Simulation summary

rhombohedral Pd3Se2 (R32, no. 155), at 5 gigapascals; r2SCAN; volume: 18.1 Å³ per atom
Fe3Ge (Pm-3m), +1.6% biaxial strain in the (001) plane; HSE06; volume: 12.9 Å³ per atom [expt.: unstrained Fe3Ge (P63/mmc): volume 12.21 Å³/atom (diffraction)]
tetragonal Na2CuAsS4 (I-42m, no. 121); r2SCAN; volume: 22.7 Å³ per atom
orthorhombic InAg2Bi (Pmmn, no. 59); HSE06; volume: 23.8 Å³ per atom
rhombohedral ordered Ge2.5Si0.5C (R3m, no. 160); PBEsol; volume: 16.6 Å³ per atom
monoclinic ordered Sn0.5Si2.5As4 (Pm, no. 6); r2SCAN+SOC; volume: 24.0 Å³ per atom
monoclinic ordered Ga0.25In0.75As (P2/m, no. 10); PET-MAD-S 1.6 (machine-learned potential); volume: 22.4 Å³ per atom
rhombohedral Bi2Sb2S3Se3 (R3m, no. 160); HSE06+D3(BJ); volume: 25.1 Å³ per atom
orthorhombic HfSn3O8 (Pmmm, no. 47); PET-OMAD-S (machine-learned potential); volume: 12.2 Å³ per atom
orthorhombic KNbS3 (Amm2, no. 38); SevenNet-0 (machine-learned potential) (remark: doubtful: it relaxed to a cell whose proportions differ from the given one's by over 8%); volume: 25.4 Å³ per atom
marcasite-type ruthenium diantimonide; PBEsol; volume: 21.0 Å³ per atom [expt.: volume 21.05 Å³/atom (diffraction)]
chalcopyrite zinc silicon arsenide, at 3 gigapascals; vdW-DF-cx; volume: 21.3 Å³ per atom
orthorhombic ordered CaSe0.25Te0.75 (Cmmm, no. 65); r2SCAN; volume: 30.9 Å³ per atom
tetragonal BaIrGe3 (I4mm, no. 107); MS-B86bl; volume: 21.1 Å³ per atom
CsAgCl2 (P4/nmm); PBEsol; volume: 30.0 Å³ per atom [expt.: CsAgCl2 (Cmcm): volume 29.84 Å³/atom (diffraction)]
monoclinic KICl (Cm, no. 8); PBEsol; volume: 39.4 Å³ per atom
TaCu2In (Fm-3m), +1% biaxial strain in the (110) plane; r2SCAN; volume: 15.4 Å³ per atom
orthorhombic Ga3AlP3As (Pmm2, no. 25); PBEsol; volume: 20.8 Å³ per atom
monoclinic InGa2BSb3P (Cm, no. 8), ε_biax = -1% in the (010) plane; PET-OMat-S (machine-learned potential); volume: 25.8 Å³ per atom
trigonal KGeAs (P3m1, no. 156); r2SCAN; volume: 27.3 Å³ per atom
orthorhombic ZrIn3 (Fmmm, no. 69); r2SCAN+SOC; volume: 22.4 Å³ per atom
orthorhombic Mg2PdGa3 (Pmm2, no. 25); r2SCAN; volume: 17.3 Å³ per atom
orthorhombic ordered Hg0.5Mg0.5Se (Pmc21, no. 26); PET-OMat-S (machine-learned potential); volume: 28.8 Å³ per atom
Pd3B (P6322); OFR2; volume: 13.1 Å³ per atom [expt.: Pd3B (Pnma): volume 12.49 Å³/atom (diffraction)]
zinc-blende CdSe (F-43m), -0.8% uniaxial strain along [111]; PET-OMat-S (machine-learned potential); volume: 29.8 Å³ per atom [expt.: unstrained CdSe (P63mc): volume 28.05 Å³/atom (diffraction)]
infinite-layer CaCuO2, ε_biax = +2% in the (100) plane; r2SCAN; volume: 12.0 Å³ per atom
monoclinic In2AlGaP2Sb2 (Pm, no. 6); PBEsol; volume: 26.8 Å³ per atom
hexagonal BaNiIn (P-6m2, no. 187); PBEsol; volume: 27.3 Å³ per atom
Ti3ReCo2 (P4/mmm); r2SCAN; volume: 13.7 Å³ per atom
cubic ZrRuNiIn (F-43m, no. 216); MACE-MPA-0 (machine-learned potential); volume: 16.6 Å³ per atom
orthorhombic KTlSeS (Ima2, no. 46); PBEsol; volume: 27.0 Å³ per atom
rhombohedral BeCd2ZnS4 (R3m, no. 160), ε_[11-20] = +2.4%, uniaxial; PBEsol; volume: 20.7 Å³ per atom